ZrOHI (R-3m), at 8 GPa by HSE06+D3(BJ) (remark: without LO-TO splitting) -> highest zone-center phonon 1429 cm-1
YPt2Zn (I4/mmm, #139) by BEEF-vdW (remark: without LO-TO splitting) -> highest zone-center phonon 205 cm-1
HfTiAg2 (P4mm) by r2SCAN meta-GGA (remark: without LO-TO splitting) -> highest zone-center phonon 248 cm-1
TiMoSSe3 (P3m1, #156), +1.6% equibiaxial strain in (0001), other strain components zero by GFN1-xTB (tight binding) (remark: doubtful: it relaxed to a cell whose proportions differ from the given one's by over 8%; without LO-TO splitting) -> highest zone-center phonon 301 cm-1
Zr2Ni2GeSi (P4mm, #99) by DFT (PBEsol) (remark: without LO-TO splitting) -> highest zone-center phonon 373 cm-1
NiGaSn (F-43m, #216) by DFT (PBEsol) (remark: without LO-TO splitting) -> highest zone-center phonon 203 cm-1
Sc3GaAl2N6 (P-3m1) by PET-OMAD-S (machine-learned potential) (remark: without LO-TO splitting) -> highest zone-center phonon 706 cm-1
CuF3 (C2/m), -2.4% biaxial strain in the (001) plane, other dimensions held by PET-OMat-S+D3(BJ) (machine-learned potential) (remark: without LO-TO splitting) -> highest zone-center phonon 504 cm-1
GaAl3As3Sb (Cm, #8), -1.5% biaxial strain parallel to (100) by DFT (PBEsol) (remark: without LO-TO splitting) -> highest zone-center phonon 361 cm-1
Mo2ZrN (Cmmm, #65), fixed Hf2ZrN cell by HISS (remark: without LO-TO splitting) -> highest zone-center phonon 411 cm-1
Nb5Mo3 (P4/mmm, #123) by MACE-MPA-0 (machine-learned potential) (remark: without LO-TO splitting) -> highest zone-center phonon 238 cm-1
Ir2CdGa (P4/mmm, #123) by r2SCAN meta-GGA (remark: without LO-TO splitting) -> highest zone-center phonon 227 cm-1
Ti2FeIr2PdAl2 (P-4m2) by DFT (PBEsol) (remark: without LO-TO splitting) -> highest zone-center phonon 357 cm-1
Rb2TaCl6 (Fm-3m) by DFT (PBEsol) (remark: without LO-TO splitting) -> highest zone-center phonon 342 cm-1
Ga5PBi2Sb2 (R3m, #160) by MACE-MPA-0 (machine-learned potential) (remark: without LO-TO splitting) -> highest zone-center phonon 326 cm-1
Rb2KCl3 (P-3m1) by r2SCAN meta-GGA (remark: without LO-TO splitting) -> highest zone-center phonon 172 cm-1
MgZn3S4 (P3m1, #156), fixed MgCd3S4 cell by r2SCAN meta-GGA (remark: without LO-TO splitting) -> highest zone-center phonon 310 cm-1
BaSrHf2O6 (Imm2, #44) by HISS (remark: without LO-TO splitting) -> highest zone-center phonon 845 cm-1
BeHg2O3 (Imm2, #44) by MACE-MPA-0+D3(BJ) (machine-learned potential) (remark: without LO-TO splitting) -> highest zone-center phonon 695 cm-1
AsVO4 (I41/amd) by DFT (PBEsol) (remark: without LO-TO splitting) -> highest zone-center phonon 863 cm-1
IrGe (P2_13, #198) by r2SCAN meta-GGA (remark: without LO-TO splitting) -> highest zone-center phonon 221 cm-1
Zr4Ta4HgAu3 (I4mm, #107) by r2SCAN meta-GGA (remark: without LO-TO splitting) -> highest zone-center phonon 197 cm-1
BaLaZn2Si2 (P-3m1, #164), -1% biaxial strain parallel to (0001) by HSE06 hybrid DFT (remark: without LO-TO splitting) -> highest zone-center phonon 314 cm-1
Sb2Se2Te (R-3m, #166), at p = 1.5 GPa by r2SCAN+D3(BJ) (remark: without LO-TO splitting) -> highest zone-center phonon 202 cm-1
MoTaAlC (P-6m2, #187) by DFT (PBEsol) (remark: without LO-TO splitting) -> highest zone-center phonon 671 cm-1
Fe2SnGe (Fm-3m, #225) by DFT (PBEsol) (remark: without LO-TO splitting) -> highest zone-center phonon 222 cm-1
δ-TaNO, +1.5% biaxial strain parallel to (001) by r2SCAN meta-GGA (remark: without LO-TO splitting) -> highest zone-center phonon 794 cm-1 [measured: unstrained TaNO (P21/c): highest zone-centre phonon 835 cm⁻¹ (powder, Raman at ambient conditions)]
InCl2Br (C2/m, #12), +1.5% [010]/[001] shear strain by r2SCAN+D3(BJ) (remark: without LO-TO splitting) -> highest zone-center phonon 282 cm-1
wurtzite GaAs (P63mc) by HISS (remark: without LO-TO splitting) -> highest zone-center phonon 279 cm-1 [measured: GaAs (P63mc): highest zone-centre phonon 267 cm⁻¹ (nanostructure, Raman scattering at room temperature)]
InAl5N4As2 (R3) by DFT-LDA (remark: without LO-TO splitting) -> highest zone-center phonon 811 cm-1
Na2KPS4 (I-42m, #121) by SG4 (remark: without LO-TO splitting) -> highest zone-center phonon 534 cm-1
MgCdSi2P4 (I-4), +1.2% biaxial strain in the (001) plane by HSE06 hybrid DFT (remark: without LO-TO splitting) -> highest zone-center phonon 489 cm-1